DFT results

orthorhombic TaRh2 (space group Cmmm), (001) biaxial strain, ε = +0.8%; DFT-r2SCAN; volume per atom: 15 Å^3/atom
tetragonal Mo4WRu3 (space group I4/mmm); SCAN; volume per atom: 15 Å^3/atom
tetragonal germanium (space group P43212); Tersoff (force field); volume per atom: 22 Å^3/atom; vs measured: volume = 20.45 Å³/atom (diffraction)
monoclinic Mg3Zn2S3Se2 (space group Cm); DFT-PBEsol; calculated VBM–CBM gap: 2.2 eV
tetragonal AuIn5 (space group P4/mmm); DFT-HSE06 (remark: without LO-TO splitting); maximum zone-center phonon frequency (no LO-TO splitting): 105 cm⁻¹
tetragonal MgInZr8Cu2 (space group I4/mmm); DFT-PBEsol; lowest optical phonon frequency at Γ (imaginary shown as negative): 74.45 cm⁻¹
Heusler ZrPd2Al (space group Fm-3m), (001) biaxial strain, ε = +3%; MACE-MPA-0 (machine-learned potential) (remark: without LO-TO splitting); maximum zone-center phonon frequency (no LO-TO splitting): 244 cm⁻¹
cubic NiSnSb (space group F-43m); DFT-HSE06; calculated VBM–CBM gap: 0.0 eV